DFT results

1. Pb2FeTaO6 (space group Pmm2), +2% uniaxial strain along [001]: PBEsol (remark: not the ground state) volume 12.8 Å³/atom
2. Ti3Al7 (space group C2/m), -1.2% biaxial strain in the (001) plane: r²SCAN volume 15.4 Å³/atom
3. Y2TaN3O (space group Immm): MACE-MPA-0 (machine-learned potential) volume 13.8 Å³/atom
4. Mg2CdY3Cu3 (space group Amm2), -1.5% biaxial strain in the (001) plane: HISS volume 21.3 Å³/atom
5. Pb4Sb6S13 (space group P1): r²SCAN+rVV10 volume 24.8 Å³/atom [experiment: volume = 25.01 Å³/atom (diffraction)]
6. Li2Al2SeS3 (space group P1), P1 order with 58% unlike pairs: r²SCAN volume 20.3 Å³/atom
7. Cs2FeBrF6 (space group I4/mmm): PBEsol volume 19.8 Å³/atom
8. BaSrIr2O6 (space group P3m1): mBEEF volume 14.6 Å³/atom
9. BaZrSnO5 (space group C2/c): MACE-MPA-0 (machine-learned potential) volume 16.9 Å³/atom
10. Mn4HgGaC2 (space group P-6m2), spins ferromagnetic: PBEsol volume 11.5 Å³/atom
11. In3BP4 (space group R3m): r²SCAN volume 22.3 Å³/atom
12. MgLa2SiO6 (space group R-3): PET-OMat-S (machine-learned potential) volume 11.3 Å³/atom